Simulation summary

Compound; Symmetry; Case; Method; Remark; Result; measured
10H-zinc sulfide; -; -; DFT (r2SCAN); -; "unit-cell edge length a 3.809 angstrom; lattice parameter c 31.11 angstrom; volumetric mass density 4.138 g cm⁻³; mean nearest-neighbor separation 2.333 angstrom; minimum distance from S to its nearest neighbors 2.332 angstrom; largest S–ligand distance in the first coordination shell 2.338 angstrom"; "a = 3.824, c = 31.2 Å (wurtzite 10H); ZnS (wurtzite, P63mc): density = 4 g/cm³ (293 to 298 K)"
cooperite (platinum(II) sulfide); -; -; DFT (r2SCAN); -; "unit-cell edge length a 3.496 angstrom; lattice parameter c 6.112 angstrom; volumetric mass density 10.10 g cm⁻³; mean nearest-neighbor separation 2.322 angstrom; shortest Pt–X distance (X any atom) 2.322 angstrom"; a = 3.47, c = 6.11 Å (cooperite, tetragonal), density = 10.254 g/cm³ (cooperite, 298 K, X-ray diffraction)
Au3Ag4Cu2Sn3; P3m1; -; DFT (r2SCAN); -; "unit-cell edge length a 3.102 angstrom; lattice parameter c 26.77 angstrom; volumetric mass density 11.21 g cm⁻³; mean nearest-neighbor separation 2.794 angstrom"; -
C10H10Cl2HgN6O2; P-1; at 1 GPa; HSE06+D3; -; "unit-cell edge length a 3.764 angstrom; b lattice parameter 6.180 angstrom; lattice parameter c 14.49 angstrom; volumetric mass density 2.630 g cm⁻³; mean nearest-neighbor separation 1.271 angstrom; minimum distance from N to its nearest neighbors 1.008 angstrom"; C10H10Cl2HgN6O2 (P-1): a = 3.845, b = 6.417, c = 14.854 Å (single crystal, 298 K, single-crystal X-ray diffraction, on the paper's own axes)
C8H6N2O2Te4; P-1; -1% biaxial strain in the (010) plane; r²SCAN+D3(BJ); -; "unit-cell edge length a 4.145 angstrom; b lattice parameter 6.882 angstrom; lattice parameter c 11.59 angstrom; volumetric mass density 3.524 g cm⁻³; mean nearest-neighbor separation 1.364 angstrom; minimum distance from H to its nearest neighbors 1.086 angstrom"; -
CrInTe4; P2/m; -3% uniaxial strain along [010]; DFT-PBEsol; -; "unit-cell edge length a 5.832 angstrom; b lattice parameter 3.748 angstrom; lattice parameter c 7.482 angstrom; volumetric mass density 6.954 g cm⁻³; mean nearest-neighbor separation 2.694 angstrom; minimum distance from Te to its nearest neighbors 2.621 angstrom"; -
selenium trioxide; P-421c; -; r²SCAN+D3(BJ); -; "unit-cell edge length a 9.599 angstrom; lattice parameter c 5.074 angstrom; volumetric mass density 3.607 g cm⁻³; mean nearest-neighbor separation 1.642 angstrom"; a = 9.636, c = 5.28 Å (diffraction), density = 3.44 g/cm³ (tetragonal, 298 K)
RuIr3O8; Immm; -; DFT (r2SCAN); -; "unit-cell edge length a 6.324 angstrom; b lattice parameter 6.364 angstrom; lattice parameter c 6.367 angstrom; volumetric mass density 10.44 g cm⁻³; mean nearest-neighbor separation 1.961 angstrom; minimum distance from Ir to its nearest neighbors 1.961 angstrom"; -
UAu2; P6/mmm; -; DFT-PBEsol; not the ground state; "unit-cell edge length a 4.791 angstrom; lattice parameter c 2.931 angstrom; volumetric mass density 18.01 g cm⁻³; mean nearest-neighbor separation 2.821 angstrom"; a = 4.756, c = 3.11 Å (diffraction)
HfZr2Ti2O10; R3m; -; DFT (r2SCAN); -; "unit-cell edge length a 3.539 angstrom; lattice parameter c 42.48 angstrom; volumetric mass density 6.669 g cm⁻³; mean nearest-neighbor separation 2.098 angstrom; minimum distance from Ti to its nearest neighbors 1.962 angstrom; largest Ti–ligand distance in the first coordination shell 2.136 angstrom"; -
MoAu5; P2/m; -1.6% (001) biaxial strain; DFT-PBEsol; -; "unit-cell edge length a 4.200 angstrom; b lattice parameter 3.974 angstrom; lattice parameter c 6.377 angstrom; volumetric mass density 17.85 g cm⁻³; mean nearest-neighbor separation 2.799 angstrom; minimum distance from Mo to its nearest neighbors 2.798 angstrom"; -
Zr3Ti3N; P1; at 3 GPa; DFT (r2SCAN); -; "unit-cell edge length a 4.904 angstrom; b lattice parameter 5.194 angstrom; lattice parameter c 5.464 angstrom; volumetric mass density 5.795 g cm⁻³; mean nearest-neighbor separation 2.140 angstrom; minimum distance from Zr to its nearest neighbors 2.209 angstrom"; -